Calculated properties

crystal & symmetry & case & functional & remark & result & observed \\
\hline
Sr$_{2}$VO$_{4}$ & - & (001)-oriented film, with a thickness of about 13 Å & r2SCAN & - & magnetic moment 0.14 μB per atom & - \\
cubic CaF$_{2}$ & Fm-3m & V$_{\mathrm{Ca}}^{0}$ center, 24-atom simulation cell & optB88-vdW & - & net spin moment of the cell 2 μB; largest spin moment on one atom 0.192 μB & - \\
tetragonal ordered Ga$_{0.4}$Al$_{0.6}$As(100) slab & I-4m2 & film thickness 6.1 Å & PBE+D3(BJ) & - & computed band gap 0.35 eV & - \\
HfCoNiSi2 & I-4m2 & Au substituting for Co, 11.1% Au & PBEsol & - & lattice constant a 3.708 Å; lattice constant c 9.678 Å; mean distance from the doped site to its 4 nearest neighbours 2.395 Å; change in volume per atom 1.586 % & - \\
trigonal Al$_{3}$Sb$_{2}$As(11-20) slab & P3m1 & film thickness 6.4 Å & PBE & - & mean distance to the nearest neighbour 2.580 Å; distance between the film's outermost nuclei 4.979 Å; shortest distance between two atoms 2.452 Å & - \\
rhombohedral B$_{6}$P & R-3m & V$_{\mathrm{B}}^{0}$ center (next to 6 B), P-rich limit, 28-atom supercell & r2SCAN & doubtful: it includes the strain energy of another functional's geometry & formation energy 4.75 eV & - \\
orthorhombic MgZn$_{2}$O$_{3}$ & Cmc2$_{1}$ & V$_{\mathrm{O}}^{0}$ center (site 3 of 3), 24-atom simulation cell & PBE & - & computed widest gap near the Fermi level 1.458 eV; computed gap between filled and empty levels 1.458 eV & MgZn2O3 (alloy, P63mc): band gap = 3.99 eV (film, optical transmission) \\
TaNbC2 & P-6m2 & - & r2SCAN & - & lattice constant a 3.696 Å; lattice constant c 4.426 Å & - \\
hexagonal YSeH(11-20) slab & P-6m2 & film thickness 3.8 Å & PET-MAD-S 1.6 (machine-learned potential) & - & surface energy 0.77 J/m² & - \\
ZrWN2O2 & Pc & (010) surface, 5.1 Å film & PET-MAD-S 1.6 (machine-learned potential) & - & surface energy 0.45 J/m² & - \\
o-HfO$_{2}$(100) slab & Pca2$_{1}$ & film thickness 10.6 Å & PBE & - & electron affinity 2.87 eV & HfO2 (phase not stated): electron affinity = 2.5 eV \\
rhombohedral In$_{3}$GaSe$_{2}$S$_{2}$ & R3m & In$_{\mathrm{Ga}}^{0}$ center, +2.4% biaxial strain in the (0001) plane of the ordered structure, 32-atom supercell & rev-vdW-DF2 & - & mean outward shift of the defect site's first shell of neighbours 0.138 Å; largest shift of a host atom 0.152 Å & - \\
Ge2SSe & Pmc21 & sheet, 2 layers & rev-vdW-DF2 & doubtful & ionization energy 4.76 eV & Ge2SSe (alloy, Pnma): ionisation energy = 5.6 eV (XPS) \\
Pb5SeTe4 & C2/m & (100) surface, 19.8 Å film & HSE06 & - & ionization energy 5.16 eV & - \\
orthorhombic ZnGeN2 & Pna21 & (100) surface, 5.5 Å film & PBE & - & electron affinity 4.14 eV & - \\
cubic Cs$_{2}$NbSbO$_{6}$ & Fm-3m & - & LDA & - & electron effective mass 0.31 electron masses & - \\
BaSrTi2O6 & I4mm & - & PBEsol & - & formation energy -3.24 eV per atom & - \\
Al2TaNbO8 & Pnc2 & neutral Al-on-Nb antisite, 48-atom cell & PBE & - & net spin moment of the cell 2 μB; largest spin moment on one atom 0.338 μB & - \\
Ti2CoAl3 & P4mm & - & MACE-MPA-0 (machine-learned potential) & - & bulk modulus 133 GPa & - \\
monoclinic ordered W$_{0.5}$Mo$_{0.5}$Si$_{2}$(010) slab & P2$_{1}$/m & film thickness 9.1 Å & PBE & - & surface energy 2.21 J/m² & - \\
face-centered cubic Au(110) slab & - & film thickness 5.7 Å & PBE & doubtful: it includes the strain energy of another functional's geometry & surface energy 0.84 J/m² & Au (Fm-3m): mean surface energy = 1.41 J/m² (at melting point, in vacuum, zero creep) \\
tetragonal RuIr(110) slab & P4/mmm & film thickness 9.6 Å & PBE & - & mean distance to the nearest neighbour 2.647 Å; distance between the film's outermost nuclei 7.528 Å; shortest distance between two atoms 2.624 Å & - \\
trigonal YLuO$_{3}$(11-20) slab & P-3m1 & film thickness 7.2 Å & PBE & - & electron affinity 1.77 eV & - \\
Ga2Al3As4Sb & R3m & (11-20) surface, 6.2 Å film & PBE & - & surface energy 0.62 J/m² & - \\
GaAlAs2 & P3m1 & (11-20) surface, 16.0 Å film & LDA & doubtful: it includes the strain energy of another functional's geometry & surface energy 0.78 J/m² & - \\
orthorhombic In$_{3}$Ga$_{3}$P$_{2}$As$_{4}$ & C222 & - & MACE-MPA-0 (machine-learned potential) & - & formation energy -0.29 eV per atom & - \\
orthorhombic Cd$_{3}$Se$_{2}$S(010) slab & Cmc2$_{1}$ & film thickness 3.7 Å & HSE06@PBE & - & ionization energy 6.26 eV & - \\
trigonal Ga$_{2}$AsBi & P3m1 & - & PET-OMat-S (machine-learned potential) & - & formation energy -0.08 eV per atom & - \\
monoclinic Hg$_{2}$MgZn$_{2}$S$_{2}$Te$_{3}$ & Pm & - & r2SCAN & doubtful: it includes the strain energy of another functional's geometry & energy of mixing from Hg2Zn3S2Te3 and Hg2Mg3S2Te3 in the Cm structure -7.460 meV/atom & - \\
Bi2SSeTe & R3m & sheet, 1 layer & PBE+D3 & doubtful & ionization energy 5.92 eV & - \\
trigonal CdAs$_{2}$O$_{6}$(11-20) slab & P-31m & film thickness 4.9 Å & PBEsol & - & mean distance to the nearest neighbour 1.799 Å; distance between the film's outermost nuclei 4.267 Å; shortest distance between two atoms 1.683 Å & - \\
δ′-Ti$_{2}$N(001) slab & I4$_{1}$/amd & film thickness 11.0 Å & optB86b-vdW & - & density of states within about 0.2 eV of the Fermi level 0.610 states/eV per atom & - \\